First-principles data

We ran HSE06@PBE on a (101)-oriented surface of LiMgN in P4₂/mmc (5.8 Å thick layer) and found that its calculated band gap is 2.09 eV. When bulk LiMgN (alloy, Fm-3m) is measured, the band gap is 3.3 eV. We ran HSE06@PBE on NaLi₃Nb₄N₈ in R-3m and found that its calculated band gap is 2.02 eV. We ran HSE06@PBE on a (001)-oriented surface of Li₄PH in I4₁/a (6.0 Å thick layer) and found that its calculated band gap is 2.29 eV. When zinc-blende AlAs in F-43m is calculated with HSE06@PBE, the calculated band gap is 2.15 eV. When it is measured, the band gap is 2.13 eV (zincblende, 300 K). We ran optB88-vdW on a freestanding sheet of BiSbSe₂Te in R3m (3-layer stack) and found that its calculated band gap is 0.54 eV. In experiments on bulk BiSbSe2Te (alloy, R-3m), the band gap is 0.16 eV (300 K, onset of infrared transmittance). We ran rev-vdW-DF2 on a freestanding sheet of As₂Se₃ in C2/m (3-layer stack) and found that its calculated band gap is 0.69 eV. Experiment gives bulk As2Se3 (amorphous) an optical gap of 1.8 eV (bulk glass). When a freestanding sheet of Mo₃Se₂STe₃ is calculated with rSCAN, the calculated band gap is 1.28 eV. When a (100)-oriented surface of TaAsP in C2/m (12.1 Å thick layer) is calculated with HSEsol, the calculated band gap is 0.00 eV. When a (100)-oriented surface of MgSiO₃ in C2/m (20.7 Å thick layer) is calculated with HSE06@PBE, the calculated band gap is 5.11 eV. When bulk MgSiO3 (enstatite, Pbca) is measured, the band gap is 8.8 eV (300 K, normal-incidence specular reflectance). When a slab model of the (0001) surface of Fe₃Sn (approximately 8 Å thick, with Si on the outermost Sn sites) is calculated with DFT-PBEsol, the calculated band gap is 0.00 eV. When rh-In₂O₃ is calculated with HSE06@PBE, the calculated band gap is 2.41 eV. As measured, it has an optical gap of 3.7 eV (corundum (α)). We ran DFT-PBEsol on a (100)-oriented surface of double perovskite LiSr₂ReO₆ in I4/m (5.5 Å thick layer) and found that its calculated band gap is 1.11 eV. We ran HSE06@PBE on InGaSSe in P3m1 and found that its calculated band gap is 1.36 eV. We ran DFT-PBE on the (11-20) surface of BeSnAs2 in R3m (4.0 Å film) and found that its calculated band gap is 0.82 eV. We ran DFT-PBE on a (100)-oriented surface of ordered Cd₀.₂Zn₀.₈Se in I-4m2 (8.2 Å thick layer) and found that its calculated band gap is 1.61 eV. Experimentally, Cd0.2Zn0.8Se (alloy, zincblende, F-43m) has a band gap of 2.37 eV (film, 300 K, spectroscopic ellipsometry). We ran DFT-HSE06 on a (010)-oriented surface of Ge₂BiSbTe₅ in Cm (6.2 Å thick layer) (remark: doubtful: differences from other cells or methods may come from unequal k-meshes, smearings or other settings) and found that its calculated band gap is 1.11 eV. When a (001)-oriented surface of β-MoB in Cmcm (10.7 Å thick layer) is calculated with DFT-r2SCAN, the calculated band gap is 0.00 eV. Measurements on bulk MoB (β, Cmcm) find a band gap of 0 eV (metallic, no gap). We ran HSE06@PBE on a (11-20)-oriented surface of wurtzite ZnS in P6₃mc (7.7 Å thick layer) and found that its calculated band gap is 3.75 eV. In experiments on bulk ZnS (2H, P63mc), the band gap is 3.91 eV (2 K, gap at Gamma). We ran DFT-r2SCAN on Mg₂Zn₂S₃Se in Pmm2 and found that its calculated band gap is 2.79 eV. When Sc₂Al₃InN₆ in C2/m is calculated with DFT-r2SCAN, the calculated band gap is 2.64 eV. We ran SCAN on a slab model of the (111) surface of Rh (≈11-Å-thick layer) and found that its calculated band gap is 0.00 eV. When Sn₂GeSi₃N₈ in Pm is calculated with HSE06@PBE, the calculated band gap is 3.24 eV. When a (100)-oriented surface of InAl₂PAs₂ in I-4m2 (8.1 Å thick layer) is calculated with revTPSS, the calculated band gap is 0.99 eV. We ran DFT-PBEsol on a (11-20)-oriented surface of In₃AsSb₂ in P-3m1 (6.2 Å thick layer) and found that its calculated band gap is 0.00 eV.